compound & space group & case & method & average volume per atom [Å3/atom] & expt. \\
\hline
ZnTe & F-43m & +0.8% biaxial strain in the (001) plane & PBE+D3(BJ) & 28.8 & unstrained ZnTe (F-43m): volume 28.22 Å³/atom (diffraction) \\